RbCd$_4$P$_2$Bi (#166); mBEEF; volume 28.5 Å3/atom
indium gallium phosphide In$_2$Ga$_5$P$_7$ (#160); PET-OMat-S+D3(BJ) (machine-learned potential); volume 21.7 Å3/atom
1T-HfTe2 (P-3m1); rev-vdW-DF2; volume 29.9 Å3/atom
In$_8$Pb$_2$AsP$_3$ (#6); r2SCAN+rVV10; volume 24.7 Å3/atom
magnesium telluride MgTe (#136), uniaxial [100] strain of -1%; hybrid DFT (HSE06); volume 35.1 Å3/atom [experimental value: unstrained MgTe (P63mc): volume = 33.00 Å³/atom (diffraction)]
ZnS (Pm-3m); mBEEF; volume 15.9 Å3/atom [experimental value: ZnS (P63mc): volume = 19.81 Å³/atom (diffraction)]
C$_7$H$_4$NiO$_2$S$_7$ (#15), at 2 GPa; vdW-DF-cx; volume 13.0 Å3/atom [experimental value: C7H4NiO2S7 (C2/c) at ambient pressure: volume = 15.38 Å³/atom (diffraction)]
A15 Ti$_3$Ir; DFT (r2SCAN); volume 15.6 Å3/atom [experimental value: volume = 15.71 Å³/atom (diffraction)]
Pb$_3$SnSeTe$_2$S (#5); DFT-PBEsol; volume 29.9 Å3/atom
ordered Si$_{1.5}$Ge$_{0.5}$C (#8), +0.75% isotropic strain within the (001) plane; DFT (LDA); volume 13.0 Å3/atom
Nb2Co (I4/mcm); SG4; volume 15.1 Å3/atom
U-Co-Sn compound UCo$_4$Sn (#216); DFT (r2SCAN); volume 13.6 Å3/atom
Ta-Ir-Co compound TaIrCo$_4$ (#216), -0.75% isotropic strain within the (001) plane; MACE-MPA-0 (machine-learned potential); volume 12.4 Å3/atom
C$_5$H$_7$N$_{11}$O$_6$ (#2), at 3 GPa; rVV10; volume 8.8 Å3/atom [experimental value: C5H7N11O6 (P-1) at ambient pressure: volume = 9.97 Å³/atom (150 K, diffraction)]
Ca3SiO (Pnma), at 1.5 GPa; SOGGA (remark: doubtful); volume 19.8 Å3/atom [experimental value: Ca3SiO (Pnma) at ambient pressure: volume = 20.98 Å³/atom (diffraction)]
chromium cadmium telluride CrCd$_3$Te$_4$ (#215); DFT-PBEsol; volume 32.7 Å3/atom
cyclohexaselenium (Se), at 3 GPa; HSE06+D3; volume 24.1 Å3/atom [experimental value: Se (R-3) at ambient pressure: volume = 27.51 Å³/atom (diffraction)]
IrSbP (#14), -0.8% isotropic strain within the (001) plane; SevenNet-0 (machine-learned potential); volume 19.1 Å3/atom
GeFBr (#12); r2SCAN+rVV10; volume 23.7 Å3/atom
C4H10N4Te2 (P-1), at 4 GPa; r2SCAN+D3(BJ); volume 9.7 Å3/atom
IrCo3 (Imm2); DFT (LDA); volume 11.1 Å3/atom
HfNi2Si2 (I4/mmm), -1.5% uniaxial strain along [100]; PET-OMat-S (machine-learned potential); volume 13.5 Å3/atom
cadmium tin magnesium oxide CdSnMg$_2$O$_4$ (#25); rev-vdW-DF2; volume 16.7 Å3/atom
barium bismuth arsenide Ba$_3$Bi$_2$As$_4$ (#15); PET-OMAD-S+D3(BJ) (machine-learned potential); volume 30.5 Å3/atom
cesium nickel rhodium sulfide Cs$_2$NiRhS$_4$ (#13), uniaxial [010] strain of -2%; DFT (r2SCAN); volume 22.0 Å3/atom
Sc2CuInO5 (P3m1); DFT (r2SCAN); volume 12.5 Å3/atom
C$_{10}$H$_{12}$N$_2$O$_8$S$_2$ (#2), -1% isotropic strain within the (001) plane; r2SCAN+D3(BJ); volume 10.0 Å3/atom [experimental value: unstrained C10H12N2O8S2 (P-1): volume = 10.53 Å³/atom (diffraction)]
FeAlSn (I4mm); SCAN; volume 15.3 Å3/atom
Ta5WTi4 (P4/mmm), at 3 GPa; DFT (r2SCAN); volume 17.0 Å3/atom
calcium zinc oxide CaZn$_2$O$_3$ (#156); MACE-MPA-0+D3(BJ) (machine-learned potential); volume 13.9 Å3/atom
Ba-Y-Cu-Ga compound BaYCu$_2$Ga$_2$ (#164), uniaxial [1$\bar{1}$00] strain of -2.4%; DFT (r2SCAN); volume 22.6 Å3/atom
YGaCu$_2$O$_2$Se$_2$ (#99); DFT-PBEsol; volume 15.2 Å3/atom